Calculated properties

[DFT (LDA)] fcc Co, (111) slab, 18.3 Å thick film (remark: doubtful: it includes the strain energy of another functional's geometry): surface energy = 2.6 J/m2; vs experiment: Co (Fm-3m): mean surface energy 2.282 J/m² (high temperature, near melting point)
[DFT-PBEsol] Cd4SSe3 (Cm), (010) surface, 4.3 Å film: ionization energy = 6.0 eV
[DFT-PBE] D022 VPt3, (100) slab, 5.8 Å thick film: work function = 4.7 eV
[GFN1-xTB (tight binding)] trigonal Si4GeC3 (P3m1) (remark: doubtful: the cell and its end members may not have kept one structure): energy of mixing from SiC and SiGe in the P63mc structure = 177.6 meV/atom
[DFT-r2SCAN] cubic PdSe2 (Pa-3): density of states within about 0.4 eV of the Fermi level = 0.545 states/eV per atom
[r²SCAN+rVV10] Pt2SSe3 (Cm), sheet, 2 layers: calculated band gap = 0.7 eV
[PW91] rhombohedral CsKBr2 (R-3m), (11-20) slab, 5.0 Å thick film: ionization energy = 5.7 eV
[DFT (LDA)] HfNbS4, neutral Hf vacancy in a sheet, +1% equibiaxial in-plane strain on a 36-atom cell, with the pure elements as reservoirs (remark: doubtful: it includes the strain energy of another functional's geometry): formation energy = 5.7 eV
[DFT-PBEsol] orthorhombic Ga3Al2AsSb4 (Imm2), Se dopant on a Sb site (site 2 of 4), 12.5% Se doping: calculated gap between filled and empty levels = 0.000 eV
[HSE06@PBE] rhombohedral Ga2TeSe (R3m) (remark: doubtful: the step to a band edge, which was taken from another method's bands, may not hold here): calculated smallest direct gap = 0.642 eV; vs experiment: GaTe0.5Se0.5 (alloy, monoclinic, C2/m): band gap 1.8 eV (nanostructure, photoluminescence)
[DFT (LDA)] Mg2STe (P3m1), neutral Mg vacancy (next to 1 S and 3 Te), 36-atom cell: calculated gap between filled and empty levels = 0.000 eV
[PET-MAD-S 1.6 (machine-learned potential)] Nb2SiN (Amm2): highest zone-centre vibration of the computed cell = 578.8 cm⁻¹
[DFT-r2SCAN] HfZrO4, (010) film, thickness ≈ 10 Å, indices referred to the ordered cell, S substituted for the outermost O: calculated smallest direct gap = 2.744 eV
[DFT-PBEsol] orthorhombic HfPtSi2 (Pmn2_1), (010) slab, 17.1 Å thick film: surface energy = 2.0 J/m2
[SCAN] ε-FeSi (P213), (001) surface, 8.8 Å film (remark: doubtful): work function = 4.7 eV
[DFT-PBE] monoclinic TaPO (P2_1/c), (010) slab, 8.5 Å thick film: surface energy = 1.1 J/m2
[r²SCAN+rVV10] L10 PdAu (P4/mmm): energy of mixing from Au and Pd in the Fm-3m structure = -97.29 meV/atom
[MACE-MPA-0 (machine-learned potential)] Fe4Ni (C2/m): volume = 12 Å³/atom
[rigid-ion Morse (force field)] orthorhombic BaSrZrTiO6 (Pmmm): shear modulus (Hill average) = 95.28 GPa, Young's modulus (Hill average) = 241.3 GPa, highest zone-centre vibration of the computed cell = 900.7 cm⁻¹
[r²SCAN+rVV10] SiO2 (I41/amd), (100) surface, 5.3 Å film: calculated band gap = 4.8 eV; vs experiment: bulk SiO2 (phase not stated): band gap 9.0 eV (300 K)
[optB88-vdW] monoclinic PtNiCu2 (C2/m), (010) slab, 6.6 Å thick film: density of states within about 0.2 eV of the Fermi level = 0.944 states/eV per atom, spin polarisation near the Fermi level = -24.88 %, largest spin moment on one atom = 0.597 μB
[PBE+D3(BJ)] WMo3S5Se3 (Pm): volume = 18 Å³/atom
[DFT-PBEsol] Cr2VTe4 (C2/m): volume = 24 Å³/atom
[DFT-PBE] tetragonal Sr2MnO4 (I4/mmm), (001) slab, 12.5 Å thick film (remark: not the ground state; doubtful): work function = 3.3 eV